{"formula": "orthorhombic Ni3YSr2O7", "sg": "Pmm2", "xc": "PBE+U", "volume [Å³/atom]": 12.9}
{"formula": "hexagonal CoCuS2", "sg": "P-6m2", "xc": "PBE", "volume [Å³/atom]": 16.5}
{"formula": "SrPd2As2", "sg": "I4/mmm", "xc": "revTPSS", "volume [Å³/atom]": 19.5}
{"formula": "monoclinic FeRuTe4", "sg": "P2/m", "xc": "r2SCAN", "bulk modulus [GPa]": 105}
{"formula": "HfTiB4", "sg": "P6/mmm", "case": "+3.6% uniaxial strain along [0001], other dimensions held", "xc": "MACE-MPA-0 (machine-learned potential)", "remark": "without LO-TO splitting", "highest zone-center phonon frequency [cm-1]": 772}
{"formula": "Al2Bi2As3I3", "case": "2D sheet, in the Bi2Al2As3Br3 lattice", "xc": "rVV10", "remark": "doubtful", "ionization energy [eV]": 5.04}
{"formula": "Fe3Al", "sg": "Fm-3m", "xc": "PW91", "lowest optical phonon at the zone centre (negative if imaginary) [cm⁻¹]": 205.2}
{"formula": "Mo2SiGe3", "sg": "Amm2", "xc": "r2SCAN", "density of states within about 0.2 eV of the Fermi level [states/eV per atom]": 0.134}
{"formula": "CsCl-type RuZr", "case": "ε_biax = -1.2% in the (001) plane", "xc": "PET-OMAD-S (machine-learned potential)", "energy relative to the unstrained cell [meV/atom]": 5.543, "mean in-plane stress, positive in tension [GPa]": -4.400}
{"formula": "Ru4GeSi3", "sg": "R3", "case": "+2.4% biaxial strain in the (11-20) plane", "xc": "PBE", "remark": "doubtful: the gap is so narrow that the bands may be crossed or inverted", "theoretical smallest direct gap [eV]": 0.200}
{"formula": "tetragonal Cr2SeO6", "sg": "P4_2/mnm", "xc": "PBE+U", "volume [Å³/atom]": 10.2}
{"formula": "monoclinic Ge2Pb5C", "sg": "Pm", "xc": "PBE", "mean distance from the Pb site to its first shell of neighbours [Å]": 3.008}
{"formula": "cubic Al4MgCoO8", "sg": "F-43m", "xc": "PET-OMat-S (machine-learned potential)", "bulk modulus [GPa]": 183}
{"formula": "monoclinic ordered Hf0.5Zr0.5O2", "sg": "Pc", "case": "ε_biax = +2.25% in the (010) plane", "xc": "PBE", "mean electron effective mass [m_e]": 2.00}
{"formula": "trigonal ZrHf2SSe5", "sg": "P3m1", "xc": "HSE06", "theoretical band gap [eV]": 0.93}
{"formula": "orthorhombic CuPt3", "sg": "Pmmm", "case": "at 5 gigapascals", "xc": "PBE", "lowest optical phonon at the zone centre (negative if imaginary) [cm⁻¹]": 68.92}
{"formula": "Ge8SiC", "sg": "Imm2", "case": "+2.25% shear strain between [100] and [010]", "xc": "GFN1-xTB (tight binding)", "density of states within about 0.2 eV of the Fermi level [states/eV per atom]": 0.057, "energy relative to the unstrained cell [meV/atom]": 1.045, "shear stress [GPa]": 0.694}
{"formula": "cubic lanthanum hexaboride", "sg": "Pm-3m", "xc": "r2SCAN", "lowest optical phonon at the zone centre (negative if imaginary) [cm⁻¹]": 191.0}
{"formula": "In6TeS5", "case": "sheet, +1.5% uniaxial strain along a shortest lattice vector", "xc": "PBEsol", "remark": "doubtful", "electron affinity [eV]": 4.51}
{"formula": "Ba2SmCu3O7", "sg": "Pmmm", "case": "+1.2% biaxial strain in the (001) plane", "experiment": "unstrained Ba2SmCu3O7 (Pmmm): volume 13.57 Å³/atom (diffraction)", "xc": "PBEsol", "volume [Å³/atom]": 13.3}
{"formula": "NbTaPdS6", "case": "2D sheet", "xc": "r²SCAN+rVV10", "work function [eV]": 5.61}
{"formula": "monoclinic Al3BSb4", "sg": "Cm", "xc": "PET-OMat-S (machine-learned potential)", "volume [Å³/atom]": 27.1}
{"formula": "MoSeS", "sg": "C2/m", "case": "+1% biaxial strain in the (100) plane", "xc": "GFN1-xTB (tight binding)", "remark": "doubtful: it relaxed to a cell whose proportions differ from the given one's by over 8%", "energy relative to the unstrained cell [meV/atom]": 1.996, "mean in-plane stress, positive in tension [GPa]": 1.644}
{"formula": "orthorhombic Rh3Mn3DyAs4", "sg": "Amm2", "xc": "PBE", "formation energy [eV/atom]": -0.47}
{"formula": "trigonal Mn3CdTe4", "sg": "P-3m1", "case": "uniaxial strain ε = +3% along [11-20]", "xc": "SevenNet-0 (machine-learned potential)", "remark": "not the ground state", "volume [Å³/atom]": 25.0}
{"formula": "trigonal ordered CdS0.5Se0.5", "sg": "P3m1", "xc": "r2SCAN", "lattice constant a [Å]": 4.254, "lattice constant c [Å]": 13.86, "density [g/cm³]": 5.134, "mean distance to the nearest neighbour [Å]": 2.585}
{"formula": "orthorhombic WNbGe2", "sg": "Pmmm", "case": "at 3 gigapascals", "xc": "revPBE", "theoretical band gap [eV]": 0.00}
{"formula": "Tl3AsSe3", "sg": "R3m", "case": "+2% biaxial strain in the (10-10) plane", "experiment": "unstrained Tl3AsSe3 (R3m): volume 28.50 Å³/atom (diffraction)", "xc": "r2SCAN", "volume [Å³/atom]": 30.6}
{"formula": "monoclinic KH2PO3Se", "sg": "Cm", "xc": "SevenNet-l3i5+D3(BJ) (machine-learned potential)", "formation energy [eV/atom]": -1.50}
{"formula": "monoclinic strontium sulfite", "sg": "P2_1/m", "xc": "PBEsol", "lowest optical phonon at the zone centre (negative if imaginary) [cm⁻¹]": 96.18, "mean electronic relative permittivity": 3.211, "long-wavelength refractive index (mean over directions)": 1.792}
{"formula": "wurtzite InSb", "sg": "P63mc", "case": "+1.5% shear strain between [1-100] and [11-20]", "xc": "PET-OMAD-S+D3(BJ) (machine-learned potential)", "energy relative to the unstrained cell [meV/atom]": 0.321, "shear stress [GPa]": 0.228}
{"formula": "tetragonal ordered Ba0.5Sr0.5HfO3", "sg": "P4/mmm", "xc": "PBE", "remark": "doubtful", "hole mass (harmonic mean over directions) [m_e]": 1.271}